ZrVPb intermetallic [I4/mmm, no. 139] by DFT-PBEsol => elastic constant C33 190.2 GPa, elastic constant C44 49.55 GPa, Poisson's ratio (Hill average) 0.340
AuGaSe2 [P42/m] by DFT-r2SCAN => lowest optical phonon at the zone centre (negative if imaginary) 43.75 cm⁻¹
lithium beryllium arsenide (LiBeAs) [P63mc, no. 186] by PET-OMAD-S (machine-learned potential) => volume 13.2 Å³/atom; vs experimental value: LiBeAs (P4/nmm): volume = 14.57 Å³/atom (diffraction)
cobalt nickel zinc nitride (Co2NiZnN) [P4/mmm, no. 123] by DFT-r2SCAN (remark: without LO-TO splitting) => top optical phonon 651 cm-1
Mg4STe3 [Cm, no. 8], +1% biaxial strain in the (001) plane by DFT-PBEsol => static permittivity 8.0
PtNi intermetallic [R-3m, no. 166], +1% biaxial strain in the (11-20) plane, other dimensions held by DFT (LDA) => density of states within about 0.2 eV of the Fermi level 1.676 states/eV per atom, mean Fermi velocity 3.065 10⁵ m/s, spin polarisation near the Fermi level -62.29 %, largest spin moment on one atom 0.752 μB, energy relative to the unstrained cell 4.925 meV/atom, mean in-plane stress, positive in tension 5.714 GPa; vs experimental value: unstrained Ni0.5Pt0.5 (alloy, Fm-3m): ordered moment = 0.28 μB (for Ni, magnetic diffuse neutron scattering)
TiW2Co intermetallic [Imm2, no. 44] by MACE-MPA-0 (machine-learned potential) => bulk modulus 224 GPa
VRh intermetallic [Pm-3m, no. 221] by BLYP (remark: without LO-TO splitting) => top optical phonon 130 cm-1
Ti2NiAu intermetallic [P4mm, no. 99], -2.4% biaxial strain in the (100) plane by DFT-PBEsol => lowest optical phonon at the zone centre (negative if imaginary) 130.0 cm⁻¹
alpha-Ti [P63/mmc, no. 194], +2.4% biaxial strain in the (10-10) plane, other dimensions held by HISS => lowest optical phonon at the zone centre (negative if imaginary) -101.9 cm⁻¹
MoSi2C3 [P3m1] by DFT-r2SCAN => density of states within about 0.2 eV of the Fermi level 0.218 states/eV per atom
Tl2SbBi [I-42d] by DFT (LDA) => lowest optical phonon at the zone centre (negative if imaginary) 12.29 cm⁻¹
Pt2Zn2Sn intermetallic [P-3m1, no. 164] by MS1 => volume 17.4 Å³/atom
NbCu2 intermetallic [I4/mmm, no. 139] by vdW-DF (remark: doubtful) => mean Fermi velocity 4.712 10⁵ m/s
CdSiBr6 [R-3] by DFT-HSE06 => calculated smallest direct gap 2.259 eV
strontium indium oxide (Sr2In2O5) [I-42m, no. 121] by DFT-r2SCAN => lowest optical phonon at the zone centre (negative if imaginary) 129.2 cm⁻¹, mean electronic relative permittivity 3.898, long-wavelength refractive index (mean over directions) 1.974, birefringence (extraordinary less ordinary index) 0.034
Ge5Si [I-4m2, no. 119], -0.8% biaxial strain in the (001) plane by DFT-PBEsol => energy relative to the unstrained cell 1.224 meV/atom, mean in-plane stress, positive in tension -1.113 GPa
Pb2TiS3Se3 [P3m1, no. 156] by r²SCAN+D3(BJ) => volume 24.2 Å³/atom
LaPd4Zn intermetallic [Cmmm, no. 65], -4.5% biaxial strain in the (100) plane, other dimensions held by HISS => lowest optical phonon at the zone centre (negative if imaginary) 41.61 cm⁻¹
yttrium scandium aluminum nitride (YSc5AlN7) [R3m, no. 160], -1% uniaxial strain along [1-100] by DFT-HSE06 => volume 11.2 Å³/atom
lithium oxide (LiO) [P42/mmc, no. 131], on the lattice of AgO by DFT-PBEsol => resistivity times mean free path, ρλ (in the basal plane) 12.66 10⁻¹⁶ Ω m², resistivity times mean free path, ρλ (along c) 5.779 10⁻¹⁶ Ω m²
V5Mo intermetallic [P-3m1, no. 164], +2.4% biaxial strain in the (0001) plane by HISS (remark: doubtful: it relaxed to a cell whose proportions differ from the given one's by over 8%) => calculated band gap 0.00 eV
In2Al2NP3 [Amm2, no. 38], -1.5% biaxial strain in the (001) plane by DFT-PBEsol (remark: without LO-TO splitting) => top optical phonon 589 cm-1
MgCu2SiSeTe3 [Cm, no. 8] by DFT-HSE06 => energy of formation -0.47 eV/atom